Crystal; Symmetry; System; Theory; Remark; Average volume per atom [Å³ per atom]; measured
BaZrS3; P63/mmc; -; PBE; -; 25.9; -
Y2InGaO6; P-6m2; -; PET-OMAD-S (machine-learned potential); -; 13.2; -
Ta2W3MoN6; Amm2; +1.5% uniaxial strain along [010]; PBE; -; 10.6; -
WMo7N8; Cm; at 6 GPa; MACE-MPA-0 (machine-learned potential); doubtful; 9.8; -
SnSiO4; C2221; -; SevenNet-l3i5 (machine-learned potential); -; 17.5; -
AuBr; P42/ncm; -0.8% biaxial strain in the (001) plane; rev-vdW-DF2; -; 27.6; unstrained AuBr (P42/ncm): volume = 28.02 Å³/atom (diffraction)
BaMo6S8; R-3; -; PBEsol; -; 18.8; volume = 19.54 Å³/atom (177 K, diffraction)
cubic lanthanum aluminate; -; +0.8% biaxial strain in the (001) plane; CHGNet 0.3.0 (machine-learned potential); -; 11.2; unstrained LaAlO3 (Pm-3m): volume = 11.08 Å³/atom (diffraction)
InGaAs2; P3m1; -; revPBE+D3(BJ); -; 25.4; -
CaSrO4; I422; -1.5% uniaxial strain along [001]; CHGNet 0.3.0 (machine-learned potential); -; 12.5; -
Cd2SSe; P3m1; -; PBE; -; 28.0; -
In3As2P; P3m1; -; PET-MAD-S 1.6+D3(BJ) (machine-learned potential); -; 27.1; -
Bi2FeAlO6; C2/m; -; MACE-MPA-0 (machine-learned potential); -; 12.2; -
BaSb2; P21/m; -; PET-MAD-S 1.6 (machine-learned potential); -; 36.2; -
Ga2Al2N3Sb; Pm; -0.75% biaxial strain in the (001) plane; PBEsol; -; 14.5; -
LuGaN2; R-3m; -; optB88-vdW; -; 11.7; -
Pt2HgSe3; P-3m1; -; PET-OMat-S (machine-learned potential); -; 22.2; Pt2HgSe3 (C2/m): volume = 23.82 Å³/atom (diffraction)
Sn2SbAuTe5; P3m1; -; PET-OMAD-S (machine-learned potential); -; 28.7; -
W3MoSe8; Imm2; -4.5% biaxial strain in the (010) plane; PBE+D3(BJ); -; 18.4; -
Mo4SSeTe6; Pm; -1% uniaxial strain along [010]; PBE+D3(BJ); -; 22.5; -
KBaI3; P4/mbm; -; PBE; -; 55.8; -
TaVO5; I4mm; -; PBEsol; -; 17.0; TaVO5 (Pnma): volume = 16.19 Å³/atom (diffraction)
La3LuO6; Pm; -; PBE; -; 16.0; -
Li2TiMoO6; R3; -1.5% biaxial strain in the (11-20) plane; PBE; -; 10.2; -